DFT results

CoZrLiSi (No. 131); DFT-PBEsol; volume: 13.2 Å^3/atom
Si (silicon) (No. 223); DFT-r2SCAN; volume: 14.3 Å^3/atom; vs lab value: Si (Fd-3m): volume 20.02 Å³/atom (298 K, diffraction)
AgLuS2 (No. 109); PET-OMAD-S (machine-learned potential); volume: 20.1 Å^3/atom
VSn3S7Se (P3m1); rVV10; volume: 22.7 Å^3/atom
CdB2GeO6 (No. 148); DFT-r2SCAN; volume: 9.7 Å^3/atom
MoTaCr2C4 (No. 25), under uniaxial strain of +0.75% in the [010] direction; DFT-PBEsol; volume: 9.5 Å^3/atom
Ba2Ni3PdP8 (P-4m2); SevenNet-l3i5 (machine-learned potential); volume: 18.4 Å^3/atom
TiFe3Al2 (P4/mmm); MS2; volume: 12.2 Å^3/atom
AgNa5As2S8 (No. 6), under uniaxial strain of +1.5% in the [010] direction; PET-OMAD-S (machine-learned potential); volume: 25.6 Å^3/atom
NiPt7Ge4 (No. 12); DFT-PBEsol; volume: 14.8 Å^3/atom
AmI3 (americium triiodide) (No. 176); LDA+U; volume: 34.9 Å^3/atom
Cs2ReCl6 (cesium hexachlororhenate) (No. 225); SCAN; volume: 29.8 Å^3/atom; vs lab value: volume 29.96 Å³/atom (diffraction)
ZnPt6Co4Fe (No. 25); DFT-PBEsol; volume: 13.2 Å^3/atom
CoAlNb (No. 194); DFT-HSE06 (remark: doubtful: a missing or small moment may come from starting with too little spin, or none); volume: 13.9 Å^3/atom
β-tungsten, under uniaxial strain of +1% in the [111] direction; GFN1-xTB (tight binding); volume: 17.7 Å^3/atom; vs lab value: unstrained W (Pm-3n): volume 16.42 Å³/atom (diffraction)
TaTi4C5 (No. 87), pressurized to 15 GPa; DFT (LDA); volume: 9.5 Å^3/atom